Computed values

With r²SCAN, we obtain for Si4Tc3Zr2 (C2/c, #15) a volume of 15 Å^3/atom. Calculations on monoclinic silicon monoarsenide with r²SCAN yield a volume of 24 Å^3/atom. With r²SCAN, we obtain for BiMg2O6V (Pnma, #62) a volume of 13 Å^3/atom. With r²SCAN, we obtain for Ni3Zr2 (Cmcm, #63) a volume of 15 Å^3/atom. With r²SCAN, we obtain for InSr (Fdd2, #43) a volume of 34 Å^3/atom. With r²SCAN, we obtain for Co3Ni9Ti4 (P-6m2, #187) a volume of 11 Å^3/atom. Calculations on MgZnS2 (Pmn21) with r2SCAN+rVV10 yield a volume of 21 Å^3/atom. Calculations on rhombohedral PbNb2O6 (R3m) with r²SCAN yield a volume of 14 Å^3/atom. Experiment gives PbNb2O6 (R3m) a volume of 13.62 Å³/atom (diffraction). With r2SCAN+rVV10, we obtain for strontium digermanide (Pnma, #62) a volume of 27 Å^3/atom. When SrGe2 (P-3m1) is measured, the volume is 25.11 Å³/atom (diffraction). Calculations on InScTe3 (Cmc21, #36) with rev-vdW-DF2 yield a volume of 32 Å^3/atom. With r2SCAN+rVV10, we obtain for Ga3InO6 (P-1, #2) a volume of 11 Å^3/atom. Calculations on As7AuF48N8O16 (P-1, #2) with r2SCAN+rVV10 yield a volume of 12 Å^3/atom.